Computed values

Crystal; Symmetry; Case; Functional; Remark; Result; measured
Ga₂AlPN₂; No. 156; -; DFT-PBEsol; -; volume 13.9 Å³ per atom; -
RaPdF₆; No. 166; -; PET-MAD-S 1.6 (machine-learned potential); -; lowest optical phonon at the zone centre (negative if imaginary) -69.36 cm⁻¹; -
YAgF₄; No. 123; on the lattice of LaAgF4; DFT-r2SCAN; -; median energy of the optical transitions 11.16 eV; -
kesterite-type Cu₂ZnSnS₄; -; +2.4% biaxial strain in the (001) plane; PET-OMat-S (machine-learned potential); -; volume 20.7 Å³ per atom; unstrained Cu2ZnSnS4 (I-4): volume 20.02 Å³/atom (293 K, diffraction)
LaPdZnGe2; I-4m2; -; PET-MAD-S 1.6 (machine-learned potential); without LO-TO splitting; highest zone-center phonon frequency 216 cm⁻¹; -
K₂YO₆I; No. 225; +3% biaxial strain in the (001) plane; DFT-HSE06; -; calculated band gap 3.99 eV; -
BeZn₂CdS₄; No. 111; -; DFT-r2SCAN; -; "hole mass (harmonic mean over directions) 0.461 m_e; highest zone-centre vibration of the computed cell 470.4 cm⁻¹; energy of mixing from BeCd3S4 and BeZn3S4 in the P-43m structure 19.44 meV/atom"; -
ZnSnP2; P-4m2; -0.8% biaxial strain in the (001) plane; DFT-r2SCAN; -; strain normal to the (001) plane 0.777 %; -
rutile SnO₂; No. 136; -; DFT (LDA); -; mean electron effective mass 0.21 electron masses; electron mass 0.3 m_e (density-of-states)
InGaB2Sb4; Amm2; -; DFT-PBEsol; -; volume 24.1 Å³ per atom; -
MgCd₂Zn₅Se₈; No. 156; -; PET-OMat-S+D3(BJ) (machine-learned potential); -; bulk modulus 56 GPa; -
PbSnSSe; P2/m; +1.6% biaxial strain in the (010) plane; r²SCAN+rVV10+SOC; -; "energy relative to the unstrained cell 4.208 meV/atom; mean in-plane stress, positive in tension 1.524 GPa"; -
MnCo₂Ga₃; No. 123; -; DFT-PBEsol; -; "density of states within about 0.4 eV of the Fermi level 0.523 states/eV per atom; spin polarisation near the Fermi level -9.89 %; largest spin moment on one atom 2.372 μB"; -
Ba₄Nb₂O₉; No. 176; -; DFT-PBEsol; without LO-TO splitting; highest zone-center phonon frequency 779 cm⁻¹; -
ScRhCu₄; No. 216; -; PET-OMAD-S (machine-learned potential); -; "shear modulus (Hill average) 57.70 GPa; Young's modulus (Hill average) 154.1 GPa; elastic constant C11 230.8 GPa; elastic constant C12 118.2 GPa; elastic constant C44 58.65 GPa; Poisson's ratio (Hill average) 0.335"; -
Lu₃CoNi₂; No. 123; -; PBEsol+DMFT; -; "largest lasting moment of a d shell in the paramagnet 0.473 μB; largest instantaneous moment of a d shell 1.496 μB; mass enhancement of the quasiparticles 1.565"; -
Au₂Al; No. 194; -; DFT-PBEsol; without LO-TO splitting; highest zone-center phonon frequency 322 cm⁻¹; -
Zr₈FeNiCo₂; No. 89; -; HISS+SOC; -; calculated band gap 0.00 eV; -
BaIrGe; No. 129; -3% biaxial strain in the (001) plane; DFT-r2SCAN; -; "density of states within about 0.2 eV of the Fermi level 0.601 states/eV per atom; energy relative to the unstrained cell 20.65 meV/atom; mean in-plane stress, positive in tension -3.775 GPa"; -
BaPd₂Ga; No. 166; -; r²SCAN+rVV10; -; "density of states within about 0.2 eV of the Fermi level 0.453 states/eV per atom; mean Fermi velocity 5.380 10⁵ m/s"; -
Nb₆RuSn; No. 200; -; DFT (LDA); -; volume 17.0 Å³ per atom; -
triclinic CuWO₄; -; -; DFT-PBEsol; "not the ground state; doubtful: two programs disagree under PBEsol"; net magnetic moment 0.16 μB per atom; -
SrRu₂O₆; No. 162; -; DFT-HSE06; -; volume 13.6 Å³ per atom; -
RbSc₂F₇; No. 65; -; r²SCAN+D3(BJ)-ATM; doubtful; hole mass (harmonic mean over directions) 4.545 m_e; -
KAgF₂; No. 194; +3% biaxial strain in the (11-20) plane; PET-OMat-S (machine-learned potential); -; volume 18.0 Å³ per atom; -
MgRh₂Ga; No. 225; on the lattice of MgRh2Si; DFT-r2SCAN; -; "mean distance to the nearest neighbour 2.577 Å; mean distance from the Ga site to its 8 nearest neighbours 2.577 Å"; -
In₃AlP₂As₂; No. 156; -4.5% uniaxial strain along [1-100]; DFT-PBEsol; -; "energy relative to the unstrained cell 13.62 meV/atom; uniaxial stress, positive in tension -3.713 GPa"; -
In₄P₃Bi; No. 215; -; PBEsol+D3; -; lowest optical phonon at the zone centre (negative if imaginary) 40.15 cm⁻¹; -
W₂Re; No. 65; -; GAM; -; formation energy 0.05 eV per atom; -
Y₂RuPdZn; No. 44; -; TM; -; density of states within about 0.2 eV of the Fermi level 0.549 states/eV per atom; -
CoNi5; P4/mmm; +1.6% uniaxial strain along [110]; r²SCAN+SOC; -; "density of states within about 0.2 eV of the Fermi level 1.107 states/eV per atom; largest spin moment on one atom 1.945 μB; largest orbital moment on one atom, in size 0.071 μB"; -
Pb3CaTe4; Cmmm; -; HSE12s+SOC; -; calculated smallest direct gap 0.190 eV; -